{"compound": "Ge2SSe3", "space_group": "C2", "method": "PET-MAD-S 1.6 (machine-learned potential)", "shear modulus (Hill average) [GPa]": 14.51, "Young's modulus (Hill average) [GPa]": 35.62, "Poisson's ratio (Hill average)": 0.227, "longitudinal speed of sound in a polycrystal [km/s]": 3.118, "transverse speed of sound in a polycrystal [km/s]": 1.852, "elastic Debye temperature [K]": 203.3}
{"compound": "Al2PtCo", "space_group": "P4/mmm", "system": "+1% (001) biaxial strain", "method": "RPBE", "density of states within about 0.2 eV of the Fermi level [states/eV per atom]": 0.325, "mean Fermi velocity [10⁵ m/s]": 6.881, "spin polarisation near the Fermi level [%]": 28.46, "largest spin moment on one atom [μB]": 0.766}
{"compound": "ordered FeS0.25Te0.75", "space_group": "I4mm", "system": "under an applied pressure of 6 GPa", "method": "PBE+D3(BJ)", "lattice constant a [Å]": 4.943, "lattice constant c [Å]": 11.57, "density [g/cm³]": 7.496, "mean distance to the nearest neighbour [Å]": 2.348, "shortest distance from Te to its first shell of neighbours [Å]": 2.522, "longest distance from Te to its first shell of neighbours [Å]": 2.535}
{"compound": "In2Zr4BO", "space_group": "P-3m1", "method": "LDA", "density of states at the Fermi level [states/eV per atom]": 0.429}
{"compound": "Au3InO2", "space_group": "Pmma", "method": "optB88-vdW", "remark": "doubtful: it relaxed to a cell whose proportions differ from the given one's by over 8%", "volume [Å³ per atom]": 20}
{"compound": "ordered Hf0.5Zr0.5C", "space_group": "R-3m", "system": "+1.6% (11-20) biaxial strain", "method": "PET-OMAD-S (machine-learned potential)", "energy relative to the unstrained cell [meV/atom]": 8.913, "mean in-plane stress, positive in tension [GPa]": 7.338}
{"compound": "ordered ZrW0.5Mo0.5N2", "space_group": "Cm", "system": "+1% (001) biaxial strain", "method": "PBEsol", "volume [Å³ per atom]": 11}
{"compound": "Sn5Cu3Au3Sb", "space_group": "P3m1", "method": "r²SCAN", "density [g/cm³]": 9.904, "mean distance to the nearest neighbour [Å]": 2.681, "lattice constant a [Å]": 4.265, "lattice constant c [Å]": 15.93, "mean distance from the Sb site to its 6 nearest neighbours [Å]": 2.754}
{"compound": "CuAuRb2O2", "space_group": "C2/m", "system": "cell parameters taken from Cs2AuCuO2", "method": "B3LYP", "computed smallest direct gap [eV]": 2.534}
{"compound": "V2CSi", "space_group": "Pmmn", "system": "at 3 GPa", "method": "LDA", "volume [Å³ per atom]": 11}
{"compound": "NbP", "space_group": "I4_1md", "system": "under an applied pressure of 7.5 GPa", "method": "MACE-MPA-0 (machine-learned potential)", "volume [Å³ per atom]": 15}
{"compound": "ordered Li3P0.5As0.5", "space_group": "P-6m2", "system": "under biaxial strain of +4.5% in the (10-10) plane, other dimensions fixed", "method": "GW (G₀W₀@PBE)", "computed smallest direct gap [eV]": 2.245}
{"compound": "TaMoW2N4", "space_group": "P3m1", "system": "-3.6% [1-100] uniaxial strain", "method": "PBEsol", "mean transverse strain [%]": 0.925}
{"compound": "ZnPbS2", "space_group": "P-6m2", "method": "PBE0@PBE", "computed band gap [eV]": 2.5}
{"compound": "Al3NPAs", "space_group": "Cm", "method": "MACE-MPA-0 (machine-learned potential)", "lowest optical phonon at the zone centre (negative if imaginary) [cm⁻¹]": 67.88}
{"compound": "IrCo", "space_group": "P4/nmm", "system": "ordered, space group P4/nmm, 17% unlike pairs", "method": "PBE", "lattice constant a [Å]": 2.700, "lattice constant c [Å]": 14.09, "density [g/cm³]": 16.25, "mean distance to the nearest neighbour [Å]": 2.558}
{"compound": "TcN", "space_group": "Pm-3m", "method": "PBEsol", "volume [Å³ per atom]": 11}
{"compound": "Al2Ga3InAs6", "space_group": "Cm", "method": "r²SCAN", "hole mass (harmonic mean over directions) [m_e]": 0.194}
{"compound": "orthorhombic Mo2C", "system": "+2% (001) biaxial strain", "method": "PBE", "volume [Å³ per atom]": 13}
{"compound": "FeCoPtNi", "space_group": "Pmmm", "method": "PBE", "net magnetic moment [μB per atom]": 1.4, "lab value": "Fe0.25Co0.25Ni0.25Pt0.25 (alloy, Fm-3m): saturation moment per atom = 1.456 μB (50 K, isothermal magnetization curve)"}
{"compound": "Sn2Ag3Li3", "space_group": "Pmm2", "system": "-1% (001) biaxial strain", "method": "PBEsol", "volume [Å³ per atom]": 17}
{"compound": "TiSnPb2O6", "space_group": "P4mm", "method": "PBE", "hole mass (harmonic mean over directions) [m_e]": 0.635, "energy relative to the P4/mmm structure [meV/atom]": -37.04}
{"compound": "ordered Ta0.5Nb0.5As0.5P0.5", "space_group": "Imm2", "system": "-1% (001) biaxial strain", "method": "MACE-MPA-0 (machine-learned potential)", "energy relative to the unstrained cell [meV/atom]": 4.138, "mean in-plane stress, positive in tension [GPa]": -4.096}
{"compound": "GeBi2Se2Te2", "system": "atomically thin sheet", "method": "LDA (VWN)", "remark": "doubtful: the gap is so narrow that the bands may be crossed or inverted", "computed band gap [eV]": 0.1}